DFT results

* VMnLa2O6 (#14): DFT (r2SCAN) computed direct gap E_g^dir 0.13 eV
* AlGaNiO4 (#74): DFT (r2SCAN) computed direct gap E_g^dir 2.25 eV
* CdSrSb (#12): r²SCAN+rVV10 computed direct gap E_g^dir 0.90 eV, computed fundamental gap including spin–orbit effects 0.44 eV
* Zn4CdTe4S (#82): hybrid DFT (HSE06) computed direct gap E_g^dir 2.17 eV, computed fundamental gap including spin–orbit effects 1.91 eV
* GaSr2SbO6 (#87): hybrid DFT (HSE06) computed direct gap E_g^dir 3.21 eV, computed fundamental gap including spin–orbit effects 3.20 eV; vs experiment: band gap = 3.83 eV (B-site ordered tetragonal double perovskite, powder, 300 K, diffuse reflectance)
* Bi3TlSi6O18 (#143): r²SCANh computed direct gap E_g^dir 3.00 eV, computed fundamental gap including spin–orbit effects 2.94 eV, ρ 5.64 g/cm3, E_hull (compound itself excluded from the hull) 44 meV per atom
* GdNa2Cl5 (#62): hybrid DFT (HSE06) computed direct gap E_g^dir 5.79 eV
* In3ScS6 (#141): hybrid DFT (HSE06) computed direct gap E_g^dir 1.90 eV, computed fundamental gap including spin–orbit effects 1.81 eV
* SnZrTe4 (#36): hybrid DFT (HSE06) computed direct gap E_g^dir 0.84 eV, computed fundamental gap including spin–orbit effects 0.64 eV
* NaInO2 (sodium indate) (#166): HSE06+D3 computed direct gap E_g^dir 3.90 eV, computed fundamental gap including spin–orbit effects 3.80 eV, ρ 5.92 g/cm3, E_hull (compound itself excluded from the hull) -184 meV per atom; vs experiment: optical gap = 3.85 eV (from a Tauc plot, at an unstated temperature, by diffuse reflectance, on a powder), band gap = 3.9 eV (rhombohedral delafossite, powder, diffuse reflectance spectroscopy)
* La2O2(CO3) (lanthanum dioxide carbonate) (#40): hybrid DFT (HSE06) computed direct gap E_g^dir 5.49 eV
* CrInO3 (#161): hybrid DFT (HSE06) computed direct gap E_g^dir 3.68 eV
* MgAl2O4 spinel (Fd-3m): DFT (r2SCAN) computed direct gap E_g^dir 6.23 eV
* ZnBeSi2P4 (#82): hybrid DFT (HSE06) computed direct gap E_g^dir 1.97 eV, ρ 2.97 g/cm3, E_hull (compound itself excluded from the hull) 14 meV per atom
* CdBe4Te5 (I-4m2): hybrid DFT (HSE06) computed direct gap E_g^dir 2.52 eV, computed fundamental gap including spin–orbit effects 2.25 eV
* ZnSrB2O5 (#5): hybrid DFT (HSE06) computed direct gap E_g^dir 6.06 eV